DFT results

PET-MAD-S 1.6 (machine-learned potential) gives Pt5Ir in C2/m, no. 12 (at p = 12 GPa) a volume of 14.5 Å³ per atom.
DFT-PBEsol predicts that Ga2ZnPo4 in C2, no. 5 has a volume of 32.4 Å³ per atom.
MACE-MPA-0 (machine-learned potential) predicts that MgCd5S5Te in P3m1, no. 156 has a volume of 27.3 Å³ per atom.
MACE-MPA-0 (machine-learned potential) gives ReAu3Cu in C2/c a volume of 16.3 Å³ per atom.
PET-OMAD-S (machine-learned potential) predicts that Ga4InN5 in Cm, no. 8 (at p = 6 GPa) has a volume of 11.7 Å³ per atom.
HSE06+D3(BJ) gives C46H26Br6N8O12 in P-1, no. 2 (at p = 3 GPa) a volume of 9.9 Å³ per atom.
DFT-PBEsol predicts that HfCuF6 in R-3, no. 148 has a volume of 15.3 Å³ per atom.
DFT-PBEsol predicts that Cu2AlIr3 in P4mm, no. 99 has a volume of 13.1 Å³ per atom.
DFT-r2SCAN gives ZrCaSiGeO7 in P1, no. 1 a volume of 13.0 Å³ per atom.
Stillinger-Weber (force field) predicts that CdTe (cadmium(II) telluride) in P6422, no. 181 has a volume of 32.1 Å³ per atom. In the lab, CdTe (F-43m) shows a volume of 34.01 Å³/atom (diffraction).
DFT-HSE06 gives RhHfLiGe in F-43m, no. 216 a volume of 14.7 Å³ per atom.
DFT-HSE06 gives NiAs-type SnIr (-1.5% (11-20) biaxial strain) a volume of 19.1 Å³ per atom. When unstrained SnIr (P63/mmc) is measured, the volume is 19.05 Å³/atom (diffraction).
HSE06+D3 predicts that thiourea (thiocarbamide) phase VI (at p = 3 GPa) has a volume of 9.1 Å³ per atom.
DFT-r2SCAN gives Ni3Co4Pt in Pmm2, no. 25 a volume of 11.4 Å³ per atom.
rev-vdW-DF2 gives tetragonal CHN in I4mm, no. 107 (at p = 3 GPa) a volume of 10.3 Å³ per atom.
DFT-r2SCAN gives SnGe3SSe3 in Cm, no. 8 (remark: doubtful: it relaxed to a cell whose proportions differ from the given one's by over 8%) a volume of 24.4 Å³ per atom.
HSE12s gives RhTa4Si in I422, no. 97 a volume of 16.5 Å³ per atom.
r2SCAN+rVV10 predicts that CoGeO2 in Cm, no. 8 (remark: not the ground state) has a volume of 10.8 Å³ per atom.
DFT-r2SCAN predicts that Ru7Ti2 in Fmmm, no. 69 has a volume of 14.6 Å³ per atom.
SevenNet-0 (machine-learned potential) predicts that BiIn2Ag in R3m, no. 160 has a volume of 27.7 Å³ per atom.
DFT-PBEsol predicts that Sn5Ge10C in P3m1 has a volume of 24.9 Å³ per atom.
HSEsol predicts that Ti3MoRu3Co in P4mm (remark: doubtful) has a volume of 13.8 Å³ per atom.
TM gives β-molybdenum digermanide in I4/mmm, no. 139 a volume of 14.8 Å³ per atom. Experimentally, MoGe2 (Pnma) has a volume of 15.65 Å³/atom (diffraction).
rev-vdW-DF2 gives SrCl2 in P-3m1 a volume of 31.3 Å³ per atom. Measurements on SrCl2 (Fm-3m) find a volume of 28.30 Å³/atom (diffraction).